Ba2O9SnSrZr2 in P3m1 by PET-OMat-S+D3(BJ) (machine-learned potential) → volume 14.5 Å³ per atom
ordered InSe0.75S0.25 in P3m1, (0001)-plane biaxial strain: -2% by SevenNet-0+D3(BJ) (machine-learned potential) → volume 28.1 Å³ per atom
CSi5 in Imm2 by PBE → volume 16.5 Å³ per atom
ZnSnN2 in P-6m2 by PBE → volume 13.3 Å³ per atom
TlBiS2 in R-3m by PBEsol → volume 26.0 Å³ per atom [expt.: volume = 26.59 Å³/atom (295 K, diffraction)]
AgCuCoIn in F-43m, at 10 GPa by SevenNet-l3i5 (machine-learned potential) → volume 14.4 Å³ per atom
C2HfTa in R-3m by revPBE → volume 12.0 Å³ per atom
CNNbTa in P3m1 by PBE → volume 11.2 Å³ per atom